rhombohedral Mg2GdPt9 (space group #166), in the Mg2GdNi9 lattice / DFT-PBEsol (remark: doubtful) / magnetic moment 0.6 μB per atom
monoclinic In5BAs6 (space group #6), (001) in-plane biaxial strain of +1% / DFT (r2SCAN) / lattice constant a 7.319 Å / lattice constant b 4.212 Å / lattice constant c 10.18 Å / density 5.477 g/cm³ / mean distance to the nearest neighbour 2.463 Å / shortest distance from In to its first shell of neighbours 2.584 Å
orthorhombic Pb2CdSnTe4 (space group #67) / PET-OMat-S (machine-learned potential) / bulk modulus 40 GPa
monoclinic ZrTi2NiSi4 (space group #6), (001) biaxial strain, ε∥ = -3.6%, ε⊥ = 0 / DFT-PBEsol / mean distance to the nearest neighbour 2.347 Å / shortest distance from Si to its first shell of neighbours 2.176 Å / longest distance from Si to its first shell of neighbours 2.682 Å
tetragonal gallium sesquisulfide (space group #109) / PBEsol+D3 / calculated band gap 2.7 eV; vs experimental value: Ga2S3 (monoclinic, Cc): band gap = 3.05 eV (single crystal, 300 K, thermoreflectance)
Ca2CoTeO6 (space group P21/c), spins ferromagnetic / DFT-PBEsol / formation energy -2.0 eV per atom
tetragonal Y2Sc2O (space group #123), under 8 GPa / DFT (r2SCAN) / density of states within about 0.2 eV of the Fermi level 0.936 states/eV per atom
tetragonal Hf5Zn4Al (space group #123) / PBEsol+SOC / formation energy -0.2 eV per atom
hexagonal Mn2Ga2S5 (space group #194) / PBEsol+DMFT (remark: not the ground state) / largest lasting moment of a d shell in the paramagnet 4.498 μB / largest instantaneous moment of a d shell 4.542 μB
chalcopyrite silver gallium diselenide, under 4 GPa / DFT (LDA) / calculated smallest direct gap 0.309 eV; vs experimental value: AgGaSe2 (I-42d) at ambient pressure: band gap = 1.83 eV
SiF4 (space group C2/c) / HSE06+D3 / calculated band gap 10.3 eV
rhombohedral Pb2HgZn2Se5 (space group #160) / AK13 / hole mass (harmonic mean over directions) 0.498 m_e